[rev-vdW-DF2] VSi2 (space group P6222, No. 180), (10-12) face, outer planes as cut: Si2/Si/VSi/V at depths of 0.0/0.4/0.8/1.2 Å (remark: not checked against measurements): E_vac − E_F = 4.91 eV [lab value: VSi2 (P6422): work function = 4.63 eV (photoemission in ultrahigh vacuum)]
[rev-vdW-DF2] Mo3Al (space group Pm-3n, No. 223), (100) face, outer planes as cut: AlMo2/Mo/AlMo2/Mo at depths of 0.0/1.2/2.5/3.7 Å (remark: not checked against measurements): E_vac − E_F = 4.82 eV